Measurements on SrO (Fm-3m) find a shear modulus of 58.7 GPa, a Young's modulus of 146.9 GPa (240 K, Hill average of single-crystal elastic constants), a C11 of 160.1 GPa (cubic, single crystal, 300 K), a C12 of 43.5 GPa (rock salt, single crystal), a C44 of 59 GPa (rock salt, single crystal) and a Poisson's ratio of 0.212 (rock salt, single crystal, 300 K, Hill average from single-crystal constants, ultrasonic pulse).
Q: What does PET-OMat-S (machine-learned potential) give for rocksalt SrO?
A: The GH is 55.28 GPa, the Hill-averaged Young's modulus is 135.9 GPa, the elastic stiffness coefficient c11 is 159.1 GPa, the elastic stiffness coefficient c12 is 45.70 GPa, the elastic stiffness coefficient c44 is 54.35 GPa and the Poisson's ratio (Voigt–Reuss–Hill average) is 0.229.

Task: estimate the PET-OMat-S (machine-learned potential) result for LiScNbCoCu2Al3 (space group Pm).
Answer: GH 42.36 GPa, Hill-averaged Young's modulus 111.4 GPa, Poisson's ratio (Voigt–Reuss–Hill average) 0.315, polycrystalline longitudinal elastic wave velocity vl 5.621 km/s, polycrystalline transverse sound velocity 2.922 km/s and Debye temperature from elastic wave velocities 392.0 K

Task: estimate the MACE-MPA-0 (machine-learned potential) result for intermetallic Al2CoCu2 (space group I4/mmm).
Answer: GH 73.87 GPa, Hill-averaged Young's modulus 190.7 GPa, elastic stiffness coefficient c11 204.8 GPa, elastic stiffness coefficient c12 130.0 GPa, elastic stiffness coefficient c13 123.1 GPa and elastic stiffness coefficient c33 205.3 GPa

Task: estimate the PET-OMat-S (machine-learned potential) result for intermetallic NbPd2Al (space group P4/mmm).
Answer: GH 74.64 GPa, Hill-averaged Young's modulus 195.0 GPa, elastic stiffness coefficient c11 262.1 GPa, elastic stiffness coefficient c12 107.7 GPa, elastic stiffness coefficient c13 134.9 GPa and elastic stiffness coefficient c33 231.0 GPa

Q: What does PET-OMat-S (machine-learned potential) give for Ga4SbP3 (space group P63mc)?
A: The GH is 41.17 GPa, the Hill-averaged Young's modulus is 101.6 GPa, the elastic stiffness coefficient c11 is 122.3 GPa, the elastic stiffness coefficient c12 is 41.48 GPa, the elastic stiffness coefficient c13 is 24.46 GPa and the elastic stiffness coefficient c33 is 146.9 GPa.

Task: estimate the PET-OMat-S (machine-learned potential) result for Ta2VSiC4 (space group P3m1).
Answer: GH 57.01 GPa, Hill-averaged Young's modulus 155.6 GPa, elastic stiffness coefficient c11 295.0 GPa, elastic stiffness coefficient c12 125.7 GPa, elastic stiffness coefficient c13 155.0 GPa and elastic stiffness coefficient c33 265.2 GPa

Q: What does SevenNet-l3i5 (machine-learned potential) give for titanium niobium carbide (TiNbC) (space group R3m)?
A: The GH is 60.14 GPa, the Hill-averaged Young's modulus is 156.8 GPa, the elastic stiffness coefficient c11 is 226.9 GPa, the elastic stiffness coefficient c12 is 99.48 GPa, the elastic stiffness coefficient c13 is 84.87 GPa and the elastic stiffness coefficient c33 is 210.9 GPa.

Q: What does SevenNet-0 (machine-learned potential) give for iron lead germanide (Fe5Pb2Ge) (space group I4/mmm)?
A: The GH is 25.29 GPa, the Hill-averaged Young's modulus is 70.75 GPa, the elastic stiffness coefficient c11 is 137.7 GPa, the elastic stiffness coefficient c12 is 96.23 GPa, the elastic stiffness coefficient c13 is 113.7 GPa and the elastic stiffness coefficient c33 is 125.9 GPa.